DFT results

rock-salt ZnO (Fm-3m), (001) surface, 6.4 Å film | PBE0@PBE | electron affinity 3.64 eV; vs lab value: ZnO (P63mc): electron affinity 4.5 eV
GeSb2Te4 (R3m), sheet, 1 layer | HSE06 hybrid DFT (remark: doubtful) | electron affinity 4.10 eV
GeSi₅ (P3m1), (112̄0)-oriented surface, 7.8 Å thick hydrogen-passivated film | WC | electron affinity 3.57 eV
trigonal tellurium (P3₁21), (0001)-oriented surface, 6.0 Å slab | DFT (PBE) | electron affinity 5.13 eV; vs lab value: Te (P3121): electron affinity 4.6 eV
BiTeCl (bismuth telluride chloride) (P6₃mc), 2D slab, layer number N = 1 | r2SCAN meta-GGA (remark: doubtful) | electron affinity 3.88 eV
monoclinic indium monoselenide, 2D slab, number of layers: 3 | PBE+D3(BJ) | electron affinity 4.13 eV; vs lab value: InSe (layered, R3m): electron affinity 4.45 eV (few layers)
Cd₃MgS₂Se₂ (Cm), (010)-oriented surface, 6.3 Å slab | DFT (PBEsol) | electron affinity 3.98 eV
ordered Ga₀.₅Al₀.₅As (Cm), (010)-oriented surface, 6.0 Å slab | DFT (PBE) | electron affinity 4.82 eV
sinoite (disilicon dinitride oxide), (010)-oriented surface, 8.3 Å slab | DFT (PBE) | electron affinity 3.62 eV
ordered In₀.₅Ga₀.₅Se (R3m), 2D slab, number of layers: 2 | r2SCAN meta-GGA (remark: doubtful) | electron affinity 4.64 eV
stishovite (SiO2) (P42/mnm), (001) surface, 6.7 Å film | r2SCAN meta-GGA | electron affinity 3.89 eV; vs lab value: SiO2 (amorphous): electron affinity 0.9 eV (300 K, approximate)
fluorite-type SrCl2 (Fm-3m), (111) surface, 12.0 Å film | DFT (PBE) | electron affinity 2.27 eV
ordered GaSe₀.₅S₀.₅ (P6₃mc), 2D slab, layer number N = 1 | PBE+D3(BJ) (remark: doubtful) | electron affinity 3.66 eV
BrIKRb (P4/mmm), (110)-oriented surface, 3.5 Å slab | HSE03 | electron affinity 1.53 eV
W2SSe3 (P2/m), sheet, 2 layers | PBE+D3(BJ) | electron affinity 3.92 eV
GeN₂OSi (P2₁), (001)-oriented surface, 9.6 Å slab | WC | electron affinity 3.67 eV
AsS₂Sb₂ (C2/m), (110)-oriented surface, 3.7 Å slab | revPBE+D3(BJ) | electron affinity 4.85 eV
GeBi2Te4, sheet, under +1% of biaxial strain in its plane | vdW-DF-C09 (remark: doubtful) | electron affinity 4.98 eV
InBP2 (P3m1), (11-20) surface, 7.3 Å film | DFT-LDA | electron affinity 4.50 eV
FeAsS (P21/c), (001) surface, 5.3 Å film | PW91 (remark: doubtful) | electron affinity 4.82 eV
matlockite (PbFCl) (P4/nmm), (100) surface, 8.1 Å film | PBE+SOC | electron affinity 3.43 eV
wurtzite Si₀.₅Ge₀.₅ (P6₃mc), (101̄0)-oriented surface, 13.6 Å thick hydrogen-passivated film | HSE06@PBE | electron affinity 3.35 eV
InS (indium monosulfide) (R3m), 2D slab, number of layers: 4 | DFT-LDA | electron affinity 5.12 eV
Al₂GaInN₄ (I4̄), (100)-oriented surface, 6.8 Å slab | r2SCAN meta-GGA | electron affinity 4.61 eV
α-tin, (110)-oriented surface, 4.6 Å thick hydrogen-passivated film | DFT (PBE) | electron affinity 3.49 eV
Al₃Ga₂InTe₆, neutral Ga vacancy in a sheet, 36 atoms per supercell | HSEsol (remark: doubtful) | electron affinity 5.35 eV
PbSeSnTe (R3m), (112̄0)-oriented surface, 8.7 Å slab | revPBE | electron affinity 3.64 eV
β-germanium(IV) nitride (P6₃/m), (0001)-oriented surface, 7.8 Å slab | DFT (PBEsol) | electron affinity 5.27 eV
CuPt-ordered In₀.₅Ga₀.₅As (R3m), (112̄0)-oriented surface, 4.2 Å slab | HSEsol | electron affinity 3.48 eV
MgSiO₃ (magnesium metasilicate) (R3c), (112̄0)-oriented surface, 9.7 Å slab | r²SCAN+rVV10 | electron affinity 2.47 eV
LuAlO3 (R3c), (11-20) surface, 7.9 Å film | PBE+D4 | electron affinity 2.54 eV
TlBiSeTe (R3m), (11-20) surface, 8.7 Å film | PBE+D3(BJ) | electron affinity 3.69 eV